DFT results

[optB88-vdW] Sn2TaSe6 in P-3m1: volume = 26.0 Å³ per atom
[r²SCAN] Bi2Pd2Ba in P4/mmm: volume = 27.8 Å³ per atom
[PET-OMat-S+D3(BJ) (machine-learned potential)] hexagonal LiIO3, +2% uniaxial strain along [0001]: volume = 13.1 Å³ per atom [observed: unstrained LiIO3 (P63): volume 13.44 Å³/atom (diffraction)]
[PET-OMat-S (machine-learned potential)] In2TeS in Ama2: volume = 30.5 Å³ per atom
[GGA-PBEsol] Sn2NiAu in P-3m1: volume = 19.4 Å³ per atom
[r²SCAN] RuCuBaAs2 in I-4m2: volume = 21.4 Å³ per atom
[PET-OMat-S (machine-learned potential)] CuVCl2F in C2/m, at 3 GPa: volume = 17.8 Å³ per atom
[optB88-vdW] NbSbBr in R3m: volume = 25.5 Å³ per atom
[PET-OMat-S (machine-learned potential)] Bi2ZnCa2 in Ibam: volume = 30.7 Å³ per atom
[PET-OMAD-S (machine-learned potential)] AlGaIn2Sb4 in Pm, +0.8% biaxial strain in the (100) plane: volume = 31.8 Å³ per atom
[GFN1-xTB (tight binding)] wurtzite GaP in P63mc, +1.5% biaxial strain in the (11-20) plane: volume = 23.0 Å³ per atom [observed: unstrained GaP (F-43m): volume 20.24 Å³/atom (diffraction)]
[PET-OMAD-S (machine-learned potential)] CuK2Sb in Cmcm, +2% biaxial strain in the (001) plane: volume = 32.0 Å³ per atom
[PET-OMat-S (machine-learned potential)] GaSb in P4/mmm: volume = 26.3 Å³ per atom
[PET-OMat-S+D3(BJ) (machine-learned potential)] Ga4Se3S in P3m1, +1% uniaxial strain along [1-100]: volume = 23.8 Å³ per atom
[revPBE] rhombohedral ScF3 in R-3c: volume = 17.1 Å³ per atom [observed: ScF3 (Pm-3m): volume 16.15 Å³/atom (300 K, diffraction)]
[PET-OMat-S (machine-learned potential)] Sn2GeSi in Pmm2: volume = 28.8 Å³ per atom
[rigid-ion Morse (force field)] TiZrSrBaO6 in Pmm2, -0.8% uniaxial strain along [001]: volume = 13.4 Å³ per atom
[r²SCAN] WIrO5 in Amm2: volume = 13.1 Å³ per atom
[PET-OMat-S (machine-learned potential)] Pb6OTe5 in C2/m, +2.4% biaxial strain in the (001) plane: volume = 34.8 Å³ per atom
[MACE-MPA-0 (machine-learned potential)] Nb3TaN4 in P-6m2, +1.5% biaxial strain in the (10-10) plane: volume = 11.1 Å³ per atom
[LDA] IrMoO5 in Amm2, +1.2% biaxial strain in the (001) plane: volume = 12.9 Å³ per atom
[GGA-PBE] Nb3Ga3N8 in Pm, -1% biaxial strain in the (100) plane: volume = 14.2 Å³ per atom
[Stillinger-Weber (force field)] CdHg2S3 in Cm, -1% biaxial strain in the (100) plane: volume = 24.7 Å³ per atom
[GGA-PBE] Ta2LiNaO6 in R3: volume = 11.7 Å³ per atom